Computed values

Compound  Space group  Case  Functional  Result  experiment
Ni2Zn2Ga intermetallic  P-3m1  -  r²SCAN  bulk elastic modulus 132 GPa  -
Cs2Au5In8 intermetallic  R-3m  -  r²SCAN  total magnetic moment per atom 0.00 μ_B/atom  -
RaF2  Fm-3m  -  PBE0  calculated minimum vertical gap between the valence and conduction bands 8.83 eV; calculated band gap with SOC 8.34 eV; theoretical density 6.70 g/cm³; E_compound − E_competing phases -895 meV per atom  density = 6.75 g/cm³ (C1)
gallium oxyhydroxide  R3m  -  r²SCAN  calculated minimum vertical gap between the valence and conduction bands 4.63 eV  GaO(OH) (Pnma): band gap = 4.9 eV (nanostructure, UV-vis absorption)
zinc metaborate  I-4  temperature: 300, mass of: Zn, mass: 9.0  Boltzmann equation in the hybrid HSE06, with Zn's mass set to 9  off-diagonal share of the phonon thermal conductivity at 300 K in an HSE06 BTE calculation with the mass of one atomic species changed 0.30 %; relative contribution of four-phonon processes to the scattering of heat-carrying modes at 300 K, from the HSE06 Boltzmann transport equation with the atomic mass of one element modified 2.9 %; 50% heat accumulation mean free path Λ50 at 300 K from the Boltzmann transport equation (HSE06, mass substitution on one element) 108.1 nm; a-axis phonon thermal conductivity κph at T = 300 K from HSE06 Boltzmann transport with one element's mass artificially changed 63.04 W/mK; κph,b (300 K, HSE06 BTE, modified mass for one atomic species) 63.04 W/mK; c-axis κL at 300 K (HSE06, phonon BTE, one element's mass modified) 61.61 W/mK  -
Pb2SnGeTe4  P1  (-111) surface  r²SCAN  specific surface energy 0.23 J/m²  -
LiSbP2S6  R3  (0001) facet  r²SCAN  specific surface energy 0.03 J/m²  -
strontium yttrium nitride Sr3Y3N5  Cm  -  PBEsol  average volume per atom 18.1 Å^3/atom  -
Pb4Ti3GeO12  I4mm  -  r²SCAN  average volume per atom 13.2 Å^3/atom  -
cuprous selenide  P21/c  -  r2SCAN+rVV10  total magnetic moment per atom 0.00 μ_B/atom  -
WGe2  P6222  -  r²SCAN  ΔEf 0.22 eV/atom  -
KNa2CaFe2(PO4)3  C2/c  -  HSE06, on the structure from r2SCAN+U, of the electrons alone, at long wavelengths  RI 1.650; refractive index anisotropy (Δn) 0.015  -
thallium gallium aluminum oxide TlGa8Al3O17  R3m  NSP calculation  r²SCAN  ΔEf -2.33 eV/atom  -
chalcopyrite silver gallium diselenide  -  -  an optimally tuned hybrid (PBE-based)  tuned SR EXX fraction 30.8 %; position variance ⟨r²⟩ − ⟨r⟩² of the tuning Wannier function 2.47 Å²  -
FePd3 intermetallic  R-3m  -  r²SCAN  shear modulus G 61 GPa; Young modulus 164 GPa  -
rubidium aluminum oxide Rb5AlO4  P21/c  -  r²SCAN  bulk elastic modulus 23 GPa  -
Cs4Pt intermetallic  Cmcm  -  r²SCAN  ΔEf -0.06 eV/atom  -
beta-molybdenum disilicide  P6222  temperature: 300  Boltzmann equation in r2SCAN  minimum over directions of the lattice thermal conductivity κl at 300 K from r2SCAN Boltzmann transport 16.33 W/mK; κL,max/κL,min at 300 K (r2SCAN, BTE) 1.53; r2SCAN BTE mode-averaged phonon linewidth normalized by frequency at 300 K 0.44 %; off-diagonal fraction κOD/κL at 300 K (BTE, r2SCAN) 1.35 %  -
CuGaGe2Te6  C222  -  HSE06  ΔEf -0.19 eV/atom  -
copper chromate  Cmcm  -  r2SCAN+U  calculated energy band gap 1.75 eV  -
GeSi7O16  P3121  -  HSE06  calculated band gap with SOC 7.30 eV  -
silver niobium oxide  Pmc21  -  r²SCAN  ΔEf -2.08 eV/atom  -
ScTiTaMoC4  P63mc  -  r²SCAN  theoretical density 7.98 g/cm³; E_compound − E_competing phases 8 meV per atom; cohesive energy per atom 7.32 eV/atom; DOS at EF 0.08 per eV per atom  -
cadmium zinc bromide CdZnBr4  I41cd  -  r2SCAN+rVV10  total magnetic moment per atom 0.00 μ_B/atom  -
LuCu6Ta7O22  P-1  -  r2SCAN+U  theoretical density 8.38 g/cm³; E_compound − E_competing phases 31 meV per atom  -
CuBe4  R-3m  -  r²SCAN  ΔEf -0.05 eV/atom  -
gallium tantalum niobium oxide Ga2TaNb3O12  Cmm2  -  r²SCAN  average volume per atom 11.2 Å^3/atom  -
scandium indium oxide Sc3InO2  Pmmn  (001) facet  r²SCAN  work function 4.01 eV  -
Ag2In2Te3S  C2  -  r2SCAN+rVV10  average volume per atom 30.8 Å^3/atom  -
barium osmium silicide BaOs2Si2  Fddd  -  revTPSS  theoretical density 9.48 g/cm³; DOS at EF 0.27 per eV per atom  -
lanthanum ruthenium boride LaRu3B2  P6/mmm  -  revTPSS  theoretical density 9.60 g/cm³; DOS at EF 0.62 per eV per atom  -
MgZnS2  P-4m2  (112) surface  r²SCAN  specific surface energy 0.60 J/m²  -